First-principles data

D022 Al3Ta | vdW-DF3-opt2 | average volume per atom: 15.7 Å3/atom; vs experiment: volume = 15.75 Å³/atom (293 K, diffraction)
L21 AlVMn2 | r2SCAN meta-GGA | average volume per atom: 13.9 Å3/atom